Simulation summary

fluorite-type PtSn₂, shear strain of +6.75% between the [110] and [001] directions
functional: rev-vdW-DF2
computed Eg: 0.0 eV

K2UO4 (Cmmm)
functional: revPBE0
computed Eg: 4.8 eV

gallium cobalt fluoride (GaCoF₆) (R-3, no. 148), +1.5% strain along the [0001] axis, no transverse cell relaxation
functional: r²SCAN
remark: doubtful: the run may have ended in a false, metastable or unconverged electronic or spin state
computed Eg: 0.0 eV

rubidium copper hafnium telluride (Rb₂Cu₂HfTe₄) (C2/m, no. 12)
functional: MS-B86bl
computed Eg: 0.0 eV

francium potassium bromide (Fr₃KBr₄) (Cmmm, no. 65), +3% strain along the [010] axis, no transverse cell relaxation
functional: r²SCAN
computed Eg: 4.3 eV

monoclinic AgCNS, -1.5% (100) biaxial strain, out-of-plane dimension fixed
functional: HSE
computed Eg: 3.4 eV
experimental value: AgCNS (C2/c): band gap = 3.4 eV (powder, nanostructure, diffuse reflectance)

potassium nickel palladium sulfide (K₄NiPdS₄) (C2/m, no. 12)
functional: r²SCAN50
computed Eg: 4.8 eV

barium molybdenum silver oxide (Ba₂MoAgO₆) (C2/m, no. 12)
functional: DFT-LDA
computed Eg: 0.0 eV

Ag4SnSiS6 (Cm), +3% shear strain between [100] and [010]
functional: HISS
computed Eg: 1.5 eV

ZrRe3S5Te3 (P3m1)
functional: r²SCAN+D3(BJ)
computed Eg: 0.0 eV

Ti-Pd compound Ti₃Pd₅ (P4/mmm, no. 123)
functional: HSE12s+SOC
computed Eg: 0.0 eV

V-W-Fe compound V₆WFe (Amm2, no. 38), +1% (001) biaxial strain, out-of-plane dimension fixed
functional: HISS
computed Eg: 0.0 eV

NaLiTa2O6 (R3), R3 order with 100% unlike pairs
functional: HISS
computed Eg: 5.8 eV

Föppl-structure lithium peroxide, -4.5% equibiaxial strain in (10-10)
functional: GW (G0W0 from HSE06)
computed Eg: 7.0 eV
experimental value: unstrained LiO (P63/mmc): optical gap = 3.0 eV (powder, 295 K, UV/Vis diffuse reflectance)

Ti8Cd (I4/mmm)
functional: GGA-PBEsol
computed Eg: 0.0 eV

AlSeF (C2/m, no. 12)
functional: r²SCAN+D3(BJ)
computed Eg: 4.0 eV

Co-Ni-Pd compound CoNiPd₄ (Amm2, no. 38)
functional: PBEsol+DMFT
computed Eg: 0.0 eV

B20 manganese monosilicide, at 10 GPa
functional: GGA-PBEsol
computed Eg: 0.0 eV
experimental value: MnSi (P213) at ambient pressure: band gap = 0 eV (a metal, no gap)

potassium silver gold arsenide (K₃Ag₂AuAs₂) (C2/m, no. 12)
functional: HSE
computed Eg: 1.7 eV

MoZrTiSe6 (Cm)
functional: HSE
computed Eg: 0.0 eV

C₁₆H₈S₃ (P2₁2₁2₁, no. 19)
functional: rVV10
remark: doubtful: the cell isn't fully relaxed
computed Eg: 2.6 eV

Fe-Pt-Ni compound Fe₂Pt₂Ni₃ (Cmmm, no. 65), uniaxial strain ∥ [100]: +0.5%
functional: GGA-PBEsol
computed Eg: 0.0 eV

copper gallium germanide (Cu₁₂Ga₃Ge) (Fmm2, no. 42), +0.5% equibiaxial strain in (100)
functional: GGA-PBEsol
computed Eg: 0.0 eV

lead copper rhenium oxide (Pb₂CuReO₆) (Fm-3m, no. 225)
functional: AM05
computed Eg: 0.0 eV

AlBN₂ (Pmma, no. 51)
functional: PBE0@PBE
computed Eg: 4.3 eV

W-Co-Pt compound WCo₄Pt (F-43m, no. 216)
functional: HSE
computed Eg: 0.0 eV

hexagonal GeSb4Te7 (P-3m1), +6.75% shear strain between [11-20] and [1-100]
functional: HSE
computed Eg: 0.2 eV
experimental value: GeSb4Te7 (amorphous): optical gap = 0.5 eV (film, optical transmission)

MoSe2 (P-6m2), at 2 GPa
functional: GW (G0W0 from PBEsol)
computed Eg: 1.1 eV
experimental value: MoSe2 (P63/mmc): band gap = 1.1 eV (n-type)

ordered ZnS₀.₆Se₀.₄ (Cm, no. 8)
functional: DFT-LDA
computed Eg: 1.4 eV

KAlSe2 (I4/mcm), +2.4% biaxial strain in the (001) plane
functional: r²SCAN
computed Eg: 3.5 eV

C₁₄H₄Te₁₂ (P-1, no. 2), at 1.5 GPa
functional: HSE06+D3(BJ)
computed Eg: 0.4 eV

PbGeAs₂ (I-42d, no. 122), at the lattice parameters of CdGeAs₂
functional: GGA-PBEsol
computed Eg: 0.0 eV